Calculated properties

Task: estimate the r2SCAN+D3(BJ) result for TaNb2Se6H3 (#8).
Answer: lattice parameter a 5.919 Å, b-axis lattice constant 10.25 Å, c lattice constant 6.932 Å, theoretical density 6.947 g/cm³, avg. NN distance rNN 2.302 Å and angle between the a and c axes of the conventional cell 106.5 °

Q: What does PBEsol give for La2Zn2Al4SiGe (Amm2)?
A: The lattice parameter a is 5.953 Å, the b-axis lattice constant is 5.957 Å, the c lattice constant is 10.83 Å, the theoretical density is 5.338 g/cm³ and the avg. NN distance rNN is 2.622 Å.

Q: What does r2SCAN give for ScRhPtIn (#119)?
A: The lattice parameter a is 4.308 Å, the c lattice constant is 7.249 Å, the theoretical density is 11.30 g/cm³ and the avg. NN distance rNN is 2.815 Å.

Q: What does HSE06+D3 give for SiBr2Cl (#12) (at a pressure of 0.5 GPa)?
A: The lattice parameter a is 6.400 Å, the b-axis lattice constant is 11.47 Å, the c lattice constant is 7.338 Å, the theoretical density is 2.858 g/cm³, the avg. NN distance rNN is 2.111 Å and the shortest center-to-vertex distance in the Cl coordination polyhedron is 2.030 Å.

Q: What does r2SCAN give for BaIrGeO6 (#149) (remark: not the ground state)?
A: The lattice parameter a is 5.111 Å, the c lattice constant is 5.805 Å, the theoretical density is 6.300 g/cm³ and the avg. NN distance rNN is 1.993 Å.

Q: What does r2SCAN give for CsCuC2 (P42/mmc) (+0.75% uniaxial strain along [110])?
A: The lattice parameter a is 4.907 Å, the c lattice constant is 9.300 Å, the theoretical density is 3.270 g/cm³, the avg. NN distance rNN is 1.939 Å, the shortest center-to-vertex distance in the Cs coordination polyhedron is 3.432 Å and the first-shell Cs bond distance (max.) is 3.443 Å.
Experimentally, unstrained CsCuC2 (P42/mmc) has a = 4.941 Å (X-ray powder diffraction).

Q: What does r2SCAN give for MoN2 (P-6m2)?
A: The lattice parameter a is 2.910 Å, the c lattice constant is 3.881 Å, the theoretical density is 7.235 g/cm³, the avg. NN distance rNN is 1.626 Å, the shortest center-to-vertex distance in the Mo coordination polyhedron is 2.090 Å and the first-shell Mo bond distance (max.) is 2.090 Å.

Task: estimate the r2SCAN result for V2Mn3Al (#65) (uniaxial strain ε = +1.6% along [100]) (remark: doubtful).
Answer: lattice parameter a 4.312 Å, b-axis lattice constant 12.74 Å, c lattice constant 3.022 Å, theoretical density 5.874 g/cm³, avg. NN distance rNN 2.592 Å and shortest center-to-vertex distance in the Mn coordination polyhedron 2.566 Å

Q: What does r2SCAN give for WMo2Mn (#44)?
A: The lattice parameter a is 4.339 Å, the b-axis lattice constant is 4.340 Å, the c lattice constant is 6.141 Å, the theoretical density is 12.37 g/cm³, the avg. NN distance rNN is 2.658 Å and the mean interatomic distance between manganese and its 8 nearest neighbouring atoms is 2.658 Å.

Q: What does r2SCAN give for In3GaAs4 (#115)?
A: The lattice parameter a is 4.237 Å, the c lattice constant is 12.03 Å, the theoretical density is 5.490 g/cm³ and the avg. NN distance rNN is 2.582 Å.

Q: What does HSE06 give for calcium peroxide (#63) (biaxial ε∥ = +3%, (001) plane)?
A: The lattice parameter a is 4.745 Å, the b-axis lattice constant is 8.375 Å, the c lattice constant is 4.526 Å, the theoretical density is 2.662 g/cm³, the avg. NN distance rNN is 1.790 Å and the shortest center-to-vertex distance in the Ca coordination polyhedron is 2.388 Å.
Measurements on unstrained CaO2 (I4/mmm) find a density of 3.23 g/cm³.

Q: What does PBEsol give for Li3BN2 (P42/mnm) (at 10 GPa)?
A: The lattice parameter a is 4.531 Å, the c lattice constant is 4.795 Å, the theoretical density is 2.013 g/cm³, the avg. NN distance rNN is 1.651 Å, the shortest center-to-vertex distance in the B coordination polyhedron is 1.333 Å and the first-shell B bond distance (max.) is 1.333 Å.
In experiments on Li3BN2 (P42/mnm) at ambient pressure, a = 4.644, c = 5.259 Å (single crystal, 295 K, single-crystal X-ray diffraction). In experiments on Li3BN2 (α, tetragonal, P42212) at ambient pressure, the density is 1.747 g/cm³ (calculated from X-ray cell).

Task: estimate the r2SCAN result for D022 TaNi3 (I4/mmm).
Answer: lattice parameter a 3.598 Å, c lattice constant 7.419 Å, theoretical density 12.35 g/cm³ and avg. NN distance rNN 2.544 Å
Experimentally, it has a = 3.627, c = 7.455 Å (diffraction).

Task: estimate the r2SCAN result for L12 YAl3 (Pm-3m).
Answer: lattice parameter a 4.240 Å, theoretical density 3.700 g/cm³ and avg. NN distance rNN 2.998 Å
In experiments on YAl3 (hexagonal, high-temperature), the density is 3.6 g/cm³.

Q: What does PBEsol give for BaMg6In2 (#123) (remark: doubtful: the k-mesh, or the interpolation on it, may be too coarse)?
A: The lattice parameter a is 4.734 Å and the c lattice constant is 10.52 Å.

Task: estimate the r2SCAN result for B-tantalum pentoxide (#15) (biaxial ε∥ = -1.5%, (001) plane).
Answer: lattice parameter a 12.63 Å, b-axis lattice constant 4.794 Å, c lattice constant 5.599 Å, theoretical density 8.915 g/cm³, avg. NN distance rNN 1.883 Å and shortest center-to-vertex distance in the O coordination polyhedron 1.833 Å
Experimentally, Ta2O5 (C2/c) has a = 12.785, b = 4.854, c = 5.528 Å (X-ray powder diffraction, on the paper's own axes). Experimentally, unstrained Ta2O5 (phase not stated) has a density of 8.2 g/cm³ (given as specific gravity).

Task: estimate the r2SCAN result for lanthanum yttrium oxide (#148).
Answer: lattice parameter a 5.987 Å, c lattice constant 15.51 Å, theoretical density 5.708 g/cm³ and avg. NN distance rNN 2.280 Å

Task: estimate the r2SCAN result for GaAl2P3 (I-4m2).
Answer: lattice parameter a 3.866 Å, c lattice constant 16.38 Å, theoretical density 2.938 g/cm³, avg. NN distance rNN 2.366 Å, shortest center-to-vertex distance in the Ga coordination polyhedron 2.367 Å and first-shell Ga bond distance (max.) 2.367 Å

Q: What does r2SCAN give for Mg4Zn3O7 (#139) (biaxial ε∥ = -1.5%, (001) plane)?
A: The lattice parameter a is 2.945 Å, the c lattice constant is 30.10 Å, the theoretical density is 5.156 g/cm³, the avg. NN distance rNN is 2.083 Å, the shortest center-to-vertex distance in the Zn coordination polyhedron is 2.083 Å and the first-shell Zn bond distance (max.) is 2.216 Å.

Task: estimate the r2SCAN result for CaPd2GeAs (Fmm2) (remark: doubtful: the k-mesh, or the interpolation on it, may be too coarse).
Answer: lattice parameter a 6.101 Å and b-axis lattice constant 6.055 Å

Q: What does r2SCAN give for MgZnO2 (#12) (at a pressure of 5 GPa)?
A: The lattice parameter a is 9.859 Å, the b-axis lattice constant is 2.972 Å, the c lattice constant is 5.139 Å, the theoretical density is 5.451 g/cm³, the avg. NN distance rNN is 2.089 Å and the shortest center-to-vertex distance in the Zn coordination polyhedron is 2.109 Å.

Q: What does r2SCAN give for Fr2WOCl5 (#107) (biaxial ε∥ = +2%, (001) plane)?
A: The lattice parameter a is 7.393 Å, the c lattice constant is 10.58 Å, the theoretical density is 4.726 g/cm³, the avg. NN distance rNN is 2.553 Å and the strain perpendicular to the (001) plane is -1.811 %.

Q: What does r2SCAN give for Mg3Ir2Ag (#123)?
A: The lattice parameter a is 3.180 Å, the c lattice constant is 9.307 Å, the theoretical density is 9.970 g/cm³, the avg. NN distance rNN is 2.690 Å and the mean interatomic distance between magnesium and its 14 nearest neighbouring atoms is 2.914 Å.

Task: estimate the r2SCAN result for CuZn2AlTe4 (#121).
Answer: lattice parameter a 6.078 Å, c lattice constant 12.12 Å, theoretical density 5.429 g/cm³, avg. NN distance rNN 2.607 Å and mean interatomic distance between zinc and its 4 nearest neighbouring atoms 2.647 Å